Computed values

Formula	Space group	Theory	Mean atomic volume [Å³/atom]	measured
monoclinic FeOsO4	P2/c, #13	r²SCAN	10.4	-
Na2CdS2	Ibam	r²SCAN	23.6	-
triclinic LiCr(BF4)F2	P-1, #2	r²SCAN+U	13.8	-
monoclinic AcSeBr	P21/c, #14	r²SCAN+rVV10	35.3	-
CaCu5-type LaCo5	P6/mmm, #191	r²SCAN	14.7	volume 14.96 Å³/atom (diffraction)
monoclinic Mn7Rh2	C2/m, #12	r²SCAN	14.2	-
cubic RbY2F7	Fd-3m, #227	GGA-PBE	17.1	-
cubic SrHfO3	-	r²SCAN	14.0	-
monoclinic Na2MnPdF6	P21/c, #14	r²SCAN+U	12.8	-
trigonal ScHfFe3Ga	P-3m1, #164	r²SCAN	14.9	-
tetragonal MnOF	P41212, #92	r²SCAN+U	10.8	-
tetragonal LiMnP	P4/nmm, #129	r²SCAN+rVV10	15.6	-